At the HSE06 level, Fe substituting for Mn in MnCo2 (Fd-3m) (1 in 8) shows a DOS near E$_{F}$ (about ±0.4 eV) of 0.350 states/eV per atom, a DOS spin polarization near E$_{F}$ of -34.69 %, a net magnetic moment of the simulation cell (spin only) of 62.99 μB and a highest spin magnetic moment among all atomic sites of 4.138 μB.
According to PBEsol, Ba$_{2}$IrAu (R3m, rhombohedral) has a DOS near E$_{F}$ (about ±0.4 eV) of 0.759 states/eV per atom.
At the r2SCAN level, Nb$_{5}$SnGe$_{2}$ (Fmmm, orthorhombic) shows a DOS near E$_{F}$ (about ±0.4 eV) of 0.420 states/eV per atom.
At the HSE06 level, Nb$_{\mathrm{Zr}}^{×}$ in Zr$_{2}$NbPt$_{9}$ (P4/mmm, tetragonal) (supercell of 24 atoms) shows a DOS near E$_{F}$ (about ±0.4 eV) of 0.612 states/eV per atom.
According to r2SCAN, Pb$_{\mathrm{In}}$ in ordered Mg$_{2.5}$Zn$_{0.5}$In (C2/m, monoclinic) (1 in every 8 substituted) has a DOS near E$_{F}$ (about ±0.4 eV) of 0.358 states/eV per atom.
According to r²SCAN+SOC, Ru$_{\mathrm{Mg}}$ in hexagonal magnesium diboride (1 in every 18 substituted) has a DOS near E$_{F}$ (about ±0.4 eV) of 0.215 states/eV per atom.
According to HSEsol, Al$_{\mathrm{Ga}}$ in Ti$_{3}$MoGa$_{2}$ (P4/mmm, tetragonal) (1 in every 8 substituted) has a DOS near E$_{F}$ (about ±0.4 eV) of 0.402 states/eV per atom.
According to r2SCAN, Cl substituting for N in Y9In3N2 (P-3m1) (1 in 4) has a DOS near E$_{F}$ (about ±0.4 eV) of 0.723 states/eV per atom.
According to vdW-DF-C09, WAl$_{4}$ (P1, triclinic) has a DOS near E$_{F}$ (about ±0.4 eV) of 0.331 states/eV per atom.
At the HSE06 level, CdSn$_{7}$O$_{8}$ (Pmm2, orthorhombic) shows a DOS near E$_{F}$ (about ±0.4 eV) of 0.080 states/eV per atom.
According to v2-sregTM, Ta$_{\mathrm{W}}$ in tungsten diarsenide (C2/m, monoclinic) (with 8.33% tantalum) has a DOS near E$_{F}$ (about ±0.4 eV) of 0.412 states/eV per atom.
At the PBEsol level, P$_{\mathrm{As}}$ in Sc$_{4}$AsTe$_{3}$ (Cmmm, orthorhombic) (1 in every 4 substituted) shows a DOS near E$_{F}$ (about ±0.4 eV) of 0.552 states/eV per atom.
According to rev-vdW-DF2, PdGeSe$_{4}$ (P-1, triclinic) has a DOS near E$_{F}$ (about ±0.4 eV) of 0.366 states/eV per atom.
At the PBEsol level, V$_{\mathrm{Al}}^{×}$ (next to 8 Al and 6 Mn) in Mn$_{3}$Al$_{4}$ (I4/mmm, tetragonal) (supercell of 35 atoms) shows a DOS near E$_{F}$ (about ±0.4 eV) of 0.703 states/eV per atom, a DOS spin polarization near E$_{F}$ of -28.30 %, a net magnetic moment of the simulation cell (spin only) of 4.302 μB and a highest spin magnetic moment among all atomic sites of 1.144 μB.
According to HSE06+D3(BJ), P substituting for Se (6-fold site) in Sb10Se3 (R-3m) (1 in 12) has a DOS near E$_{F}$ (about ±0.4 eV) of 0.105 states/eV per atom.
According to r2SCAN, a neutral Co-on-Cr antisite in V2CrCo (P4/mmm) (32-atom cell) (remark: doubtful) has a DOS near E$_{F}$ (about ±0.4 eV) of 0.754 states/eV per atom, a DOS spin polarization near E$_{F}$ of 62.51 %, a net magnetic moment of the simulation cell (spin only) of 11.48 μB and a highest spin magnetic moment among all atomic sites of 1.394 μB.
According to rev-vdW-DF2, Ta$_{2}$W$_{3}$S$_{8}$Se$_{2}$ (P1, triclinic) has a DOS near E$_{F}$ (about ±0.4 eV) of 0.250 states/eV per atom.
According to HSE06, Al$_{\mathrm{Sc}}^{×}$ in Sc$_{2}$Cu$_{3}$Al (P6$_{3}$/mmc, hexagonal) (supercell of 36 atoms) has a DOS near E$_{F}$ (about ±0.4 eV) of 0.462 states/eV per atom.
According to r²SCAN+D3(BJ), Zn$_{\mathrm{Ta}}$ in tantalum(IV) sulfide (R-3m, rhombohedral) (1 in every 8 substituted) has a DOS near E$_{F}$ (about ±0.4 eV) of 0.353 states/eV per atom.
Experimentally, MgV2O4 (tetragonally distorted spinel, I-4m2) has an ordered moment of 0.47 μB (for V, neutron diffraction). According to r2SCAN, MgV$_{2}$O$_{4}$ (Imma, orthorhombic) has a DOS near E$_{F}$ (about ±0.4 eV) of 0.343 states/eV per atom, a DOS spin polarization near E$_{F}$ of 99.99 % and a highest spin magnetic moment among all atomic sites of 1.822 μB.
According to BEEF-vdW, Sc$_{\mathrm{Hf}}$ in CaHf$_{2}$Ir$_{2}$ (I4/mmm, tetragonal) (1 in every 10 substituted) has a DOS near E$_{F}$ (about ±0.4 eV) of 0.595 states/eV per atom.
At the PBEsol level, HfIr$_{5}$Al$_{4}$ (P4/mmm, tetragonal) (remark: doubtful) shows a DOS near E$_{F}$ (about ±0.4 eV) of 0.208 states/eV per atom.
According to PBEsol, Ga$_{\mathrm{i}}^{×}$ in Zr$_{6}$NiGa$_{2}$ (P-62m, hexagonal) (supercell of 27 atoms) has a DOS near E$_{F}$ (about ±0.4 eV) of 0.965 states/eV per atom.
According to N12, Co3Ga4 (C2/m) has a DOS near E$_{F}$ (about ±0.4 eV) of 0.715 states/eV per atom.